Calculated properties

compound & symmetry & system & method & remark & result & expt. \\
\hline
C15 MgZn2 & Fd-3m & -2% biaxial strain in the (001) plane & DFT-PBE & - & average volume per atom 15.8 Å3/atom & unstrained MgZn2 (P63/mmc): volume 16.23 Å³/atom (diffraction) \\
tetragonal MgSnO₂ & P4mm, #99 & - & MACE-MPA-0+D3(BJ) (machine-learned potential) & - & average volume per atom 17.1 Å3/atom & - \\
tetragonal TaTiCN & P4/mmm, #123 & sheared by +5.4% between the [001] and [100] axes & PET-MAD-S 1.6 (machine-learned potential) & - & strain energy E_s 12.68 meV atom⁻¹; τ_shear 7.272 GPa & - \\
rock-salt NbC & Fm-3m & - & DFT-PBE & - & DOS within ~0.2 eV of E_F 0.373 states/eV per atom; mean carrier speed at the Fermi energy 7.995 10⁵ m/s & - \\
Ga & R-3m & - & WC & - & DOS within ~0.4 eV of E_F 0.273 states/eV per atom & - \\
hexagonal Ti₄ZnSnN₂ & P6̄m2, #187 & -0.5% biaxial strain parallel to (0001) & optB86b-vdW & - & average volume per atom 13.6 Å3/atom & - \\
trigonal Zn₃SSeTe & P3m1, #156 & -1.5% biaxial strain parallel to (0001) & GW (G0W0@PBE) & - & calculated electronic band gap 0.78 eV & - \\
orthorhombic titanium orthosilicate (TiSiO₄) & Cmmm, #65 & +1.6% biaxial strain parallel to (001) & DFT-PBE & - & maximum first-shell Ti–neighbour separation r_max 2.064 Å; lattice strain Δd/d_0 of the (001) planes -0.841 % & - \\
trigonal Sn₃Pb₅Si₄ & P3m1, #156 & - & DFT-PBEsol & - & DOS within ~0.4 eV of E_F 0.443 states/eV per atom & - \\
TiCd2 & P63/mmc & - & DFT (LDA) & - & DOS within ~0.4 eV of E_F 0.941 states/eV per atom; spin polarization P close to the Fermi level -11.62 %; maximum site-projected spin moment 0.943 μ_B & - \\
tetragonal TaMoN₂ & P4/mmm, #123 & at the lattice parameters of TaNbN₂ & DFT-PBE & - & DOS within ~0.2 eV of E_F 0.600 states/eV per atom; maximum site-projected spin moment 0.000 μ_B & - \\
orthorhombic TiNb & Cmmm, #65 & +1% biaxial strain parallel to (010) & PET-MAD-S 1.6 (machine-learned potential) & doubtful: it relaxed to a cell whose proportions differ from the given one's by over 8% & strain energy E_s 0.749 meV atom⁻¹; mean in-plane stress σ_∥ (positive = tensile) 0.744 GPa & - \\
orthorhombic LaAg₂ & Imma, #74 & +2% biaxial strain parallel to (010) & DFT-PBEsol & - & maximum first-shell La–neighbour separation r_max 3.519 Å; lattice strain Δd/d_0 of the (010) planes -2.878 % & - \\
hexagonal ordered NiAs₀.₅Sb₀.₅ & P6̄m2, #187 & -1.5% uniaxial deformation along [112̄0] & DFT-r2SCAN & - & DOS within ~0.2 eV of E_F 0.448 states/eV per atom; mean carrier speed at the Fermi energy 6.350 10⁵ m/s; strain energy E_s 1.497 meV atom⁻¹; uniaxial stress (tension positive) -1.962 GPa & - \\
hexagonal La₄MgOS₆ & P6₃mc, #186 & - & DFT-r2SCAN & - & directional harmonic mean hole mass ⟨1/m_h*⟩⁻¹ 0.886 mₑ & - \\
Sc10Ge3Si3 & P-62m & - & MACE-MPA-0 (machine-learned potential) & without LO-TO splitting & maximum zone-center phonon frequency (no LO-TO splitting) 297 cm^-1 & - \\